With PET-OMat-S (machine-learned potential), we obtain for tetragonal Bi2MnCa [P4/nmm] (remark: not the ground state) a mean atomic volume of 27.9 Å3/atom. Experimentally, it has a volume of 28.05 Å³/atom (diffraction). Calculations on HfTiSi2 [P21/m] with PET-OMAD-S (machine-learned potential) yield a mean atomic volume of 15.7 Å3/atom. Calculations on tetragonal Sc2AsPO8 [I-4m2] with DFT (LDA) yield a mean atomic volume of 10.7 Å3/atom. Calculations on tetragonal Li3PSe4 [I-42m] with PET-OMAD-S+D3(BJ) (machine-learned potential) yield a mean atomic volume of 21.2 Å3/atom. With DFT (r2SCAN), we obtain for monoclinic ordered Al2Sn0.5Ge0.5SiO7 [Cm] a mean atomic volume of 10.8 Å3/atom. With SevenNet-l3i5 (machine-learned potential), we obtain for monoclinic ordered Ge0.25Si0.75 [Cm] a mean atomic volume of 22.1 Å3/atom. With PET-OMat-S (machine-learned potential), we obtain for cubic ordered PbTe0.25Se0.75 [Pm-3m] a mean atomic volume of 31.5 Å3/atom. Calculations on antiperovskite PbCa3O with MACE-MPA-0 (machine-learned potential) yield a mean atomic volume of 23.6 Å3/atom. As measured, it has a volume of 22.77 Å³/atom (diffraction). With MACE-MPA-0 (machine-learned potential), we obtain for BaCaTa2O6 [Fm-3m] a mean atomic volume of 13.5 Å3/atom. With MEAM (force field), we obtain for L10 CuNi a mean atomic volume of 11.4 Å3/atom. Calculations on orthorhombic ZrGe2 [Cmcm] with DFT-PBEsol yield a mean atomic volume of 17.7 Å3/atom. In the lab, it shows a volume of 17.78 Å³/atom (diffraction). With MACE-MPA-0 (machine-learned potential), we obtain for orthorhombic Zn2MgO3 [Imm2] a mean atomic volume of 12.3 Å3/atom. With PBE+D3(BJ), we obtain for rhombohedral AlCuAsI [R3m] a mean atomic volume of 22.6 Å3/atom. Calculations on InGaAsSb [R3m] with DFT-PBE yield a mean atomic volume of 29.8 Å3/atom. With DFT-PBE, we obtain for monoclinic Sc2AlN3 [C2/m] a mean atomic volume of 10.6 Å3/atom. With DFT-PBE, we obtain for W3MoSi8 [Immm] a mean atomic volume of 13.7 Å3/atom. Calculations on triclinic In3Cd3Zn2 [P1] with DFT-PBEsol yield a mean atomic volume of 21.3 Å3/atom. With PET-OMAD-S (machine-learned potential), we obtain for monoclinic ordered CuSe0.5S1.5 [Pm] a mean atomic volume of 16.5 Å3/atom. Calculations on monoclinic BiBr3 [C2/m] with DFT (LDA) yield a mean atomic volume of 32.5 Å3/atom. Experiment gives it a volume of 36.37 Å³/atom (diffraction). Calculations on tetragonal ZnBeO2 [I-42d] with CHGNet 0.3.0 (machine-learned potential) yield a mean atomic volume of 9.3 Å3/atom. Calculations on orthorhombic LuAgMgB6 [Amm2] with PET-OMAD-S (machine-learned potential) yield a mean atomic volume of 10.1 Å3/atom. Calculations on monoclinic ordered Sb2S1.5Se1.5 [P2/m] with r²SCAN+D3(BJ) yield a mean atomic volume of 26.1 Å3/atom. With DFT-PBE, we obtain for cubic ZrC a mean atomic volume of 13.0 Å3/atom. As measured, it has a volume of 12.98 Å³/atom (298 K, diffraction). With PET-MAD-S 1.6+D3(BJ) (machine-learned potential), we obtain for monoclinic Bi2Sb4Se6Te3 [C2/m] a mean atomic volume of 29.4 Å3/atom.